HSE06 predicts that HfTi2N2 [Immm] (at 5 GPa) has a density of electronic states g(E) within roughly 0.2 eV on either side of the Fermi level of 0.280 states/eV per atom.

optB88-vdW predicts that HfZr4Ag [P4/mmm] has a density of electronic states g(E) within roughly 0.2 eV on either side of the Fermi level of 1.141 states/eV per atom.

vdW-DF3-opt1 gives La3P2S [P-3m1] a density of electronic states g(E) within roughly 0.2 eV on either side of the Fermi level of 0.299 states/eV per atom.

PBEsol gives Ti2ZrNi [P4/mmm] a density of electronic states g(E) within roughly 0.2 eV on either side of the Fermi level of 0.916 states/eV per atom, a mean magnitude of the group velocity on the Fermi surface of 2.876 10⁵ m/s, a shear modulus (VRH average) of 56.35 GPa, a Young's modulus E in the Hill approximation of 147.7 GPa, an elastic modulus C11 of 216.6 GPa and an elastic modulus C12 of 84.69 GPa.

PBEsol predicts that B20 manganese monosilicide (under biaxial strain of +0.75% in the (001) plane) has a density of electronic states g(E) within roughly 0.2 eV on either side of the Fermi level of 0.674 states/eV per atom, a spin polarisation of the electronic states near the Fermi level of -39.32 %, a largest local spin magnetic moment μ_spin of 0.965 μ_B, an E_strained − E_unstrained of 1.781 meV atom⁻¹ and an average in-plane stress (tensile positive) of 3.447 GPa. Measurements on unstrained MnSi (cubic B20, P213) find an ordered moment of 0.4 μB (for Mn, 0 K).

HSEsol predicts that Ag3CuPd2Sn2 [Amm2] has a density of electronic states g(E) within roughly 0.2 eV on either side of the Fermi level of 0.304 states/eV per atom.

r²SCAN predicts that Ta5ZrCN2 [P3m1] has a density of electronic states g(E) within roughly 0.2 eV on either side of the Fermi level of 0.368 states/eV per atom.

r²SCAN+rVV10 predicts that TiAu5 [Cmmm] has a density of electronic states g(E) within roughly 0.2 eV on either side of the Fermi level of 0.546 states/eV per atom, a spin polarisation of the electronic states near the Fermi level of 26.50 % and a largest local spin magnetic moment μ_spin of 0.786 μ_B.

HSE06 predicts that ScCo4Au [F-43m] (remark: doubtful) has a density of electronic states g(E) within roughly 0.2 eV on either side of the Fermi level of 0.394 states/eV per atom.

SG4 predicts that CdSb2 [I4122] (under biaxial strain of -0.75% in the (110) plane) has a density of electronic states g(E) within roughly 0.2 eV on either side of the Fermi level of 0.113 states/eV per atom, an E_strained − E_unstrained of 1.004 meV atom⁻¹ and an average in-plane stress (tensile positive) of -0.637 GPa.

HSE06 predicts that NiAu3 [I4/mmm] has a density of electronic states g(E) within roughly 0.2 eV on either side of the Fermi level of 0.342 states/eV per atom.

LDA predicts that VNi2Zn [P4/mmm] has a density of electronic states g(E) within roughly 0.2 eV on either side of the Fermi level of 0.620 states/eV per atom and a mean magnitude of the group velocity on the Fermi surface of 3.970 10⁵ m/s.

HSE03 gives Mg4CuGa [I422] (under biaxial strain of -3% in the (100) plane) a density of electronic states g(E) within roughly 0.2 eV on either side of the Fermi level of 0.351 states/eV per atom and an average in-plane stress (tensile positive) of -0.923 GPa.

HSE06 predicts that ScNi [Pm-3m] has a density of electronic states g(E) within roughly 0.2 eV on either side of the Fermi level of 0.481 states/eV per atom and a mean magnitude of the group velocity on the Fermi surface of 8.393 10⁵ m/s.

PBEsol gives BaLaAu2Sn2 [P-3m1] (uniaxial [0001] strain of +1.5%) a density of electronic states g(E) within roughly 0.2 eV on either side of the Fermi level of 0.476 states/eV per atom, an E_strained − E_unstrained of 0.608 meV atom⁻¹ and an applied uniaxial stress (σ > 0 for tension) of 0.577 GPa.

LDA gives Cu2HgSnSe2Te2 [Fmm2] a density of electronic states g(E) within roughly 0.2 eV on either side of the Fermi level of 0.099 states/eV per atom.